Calculated properties

PET-OMat-S (machine-learned potential) gives Mn4PbSi3Sr2 [Amm2] (remark: without LO-TO splitting) a highest Γ-point phonon frequency of 347 cm-1.

PBEsol gives GaO6Sc3 [R3] an E_onset (α = 10 μm⁻¹) of 4.589 eV, a R(589 nm) of 15.16 %, a n(589 nm) of 2.275, an extinction coefficient at 589 nm of 0.000, a n(193 nm) of 2.387 and an extinction coefficient at 193 nm of 1.191.

PET-MAD-S 1.6 (machine-learned potential) gives Cu2CdTiSe4 [Pmm2] an energy relative to the I-42m ordering of 33.20 meV/atom.

EV93 predicts that FePt2Ge [Fm-3m] has a magnetic moment of 0.81 μB/atom.

r2SCAN+rVV10 gives HfS4Sn [P2/m] a ρ of 5.137 g/cm^3, a mean nearest-neighbor separation of 2.546 Å, a unit-cell parameter a of 5.933 Å, a lattice constant b of 3.636 Å, a cell parameter along the c axis of 6.377 Å and an angle between the a and c axes of the conventional cell of 91.25 °.

HSEsol predicts that BeHg4Te5 [I-4] (ε_biax = +2.4% in the (001) plane, all other strains zero) has a calculated band-gap energy of 0.35 eV.

PBEsol gives Cu4Ni5Rh [P4/mmm] a ρ of 9.733 g/cm^3, a mean nearest-neighbor separation of 2.482 Å, a unit-cell parameter a of 2.527 Å, a cell parameter along the c axis of 17.38 Å and a ⟨dNN⟩ (Rh site, 12-fold coordination) of 2.541 Å.

PBEsol gives CrMoPt6 [P-6m2] (remark: doubtful: two programs disagree under PBEsol) a formation energy of -0.22 eV per atom.

PET-OMAD-S (machine-learned potential) predicts that AlCu5Ir [R3m] has a GH of 64.51 GPa, a Hill-averaged Young's modulus of 171.2 GPa, a C11 of 274.2 GPa, a C12 of 128.0 GPa, a C13 of 101.8 GPa and a C33 of 276.1 GPa.

DD-PBE0 gives O2Si [P2_1] (under +3% shear between [100] and [010]) a calculated lowest direct band-gap energy E_dir of 10.30 eV. As measured, unstrained O2Si (P42/mnm) has an optical gap of 8.75 eV (single crystal, 290 K, optical absorption threshold).

rVV10 predicts that C2N2O6S2 [C2/c] (at 6 GPa) (remark: doubtful) has a harmonic average of the effective mass of holes over crystal directions of 4.530 mₑ.

PBEsol gives Co2PdPt [P4/mmm] (-1% uniaxial strain parallel to [001]) (remark: doubtful) an E_MAE (easy axis > 0) of 0.291 meV/atom and a volumetric magnetocrystalline anisotropy Kmc (positive for easy axis, negative for easy plane) of 3.661 MJ/m³.

PBEsol predicts that MoO4Pb2 [I4/mmm] has a formation energy of -1.42 eV per atom.

r²SCAN predicts that Co7In [Fm-3m] (at 7.5 GPa) has a calculated band-gap energy of 0.00 eV.

SevenNet-0 (machine-learned potential) predicts that Ge2K2O7PbSr [P3] has a mean atomic volume of 19.0 Å³/atom.

r²SCAN gives Be3CdMg3S7 [R3m] a formation energy of -1.23 eV per atom.

PBEsol predicts that Ba2Bi2O5 [P2_1/c] (+1.5% uniaxial strain parallel to [010]) has a mean atomic volume of 18.4 Å³/atom.

r2SCAN50 gives AgAuS [C2/c] a calculated band-gap energy of 3.02 eV.

EAM (force field) predicts that TiCu2Al [Fm-3m] (+1.2% biaxial strain in the (111) plane) has a mean atomic volume of 14.8 Å³/atom. As measured, unstrained TiCu2Al (Fm-3m) has a volume of 13.66 Å³/atom (diffraction).

rev-vdW-DF2+SOC predicts that H2Mn2O3 [P-3m1] (on the lattice of H2Zn2O3) has a density of states within about 0.2 eV of the Fermi energy of 0.366 states/eV per atom, a largest single-site spin moment (m_max) of 4.356 μB and a maximum absolute site-resolved orbital moment m_orb of 0.001 μB.

PBEsol gives AgAu4Sn [F-43m] a formation energy of 0.04 eV per atom.

vdW-DF-cx gives AgBiTe2 [P4/mmm] a density of states within about 0.4 eV of the Fermi energy of 0.485 states/eV per atom and a relative energy vs. the R-3m polymorph of 127.8 meV/atom.

HSE06 predicts that wurtzite BeO [P63mc] (-3.6% uniaxial strain along [1-100]) has a calculated band-gap energy of 9.69 eV. Experimentally, unstrained BeO (bromellite, P63mc) has a band gap of 10.2 eV.

HSE06 gives CaCdSn [P6_3/mmc] a formation energy of -0.49 eV per atom.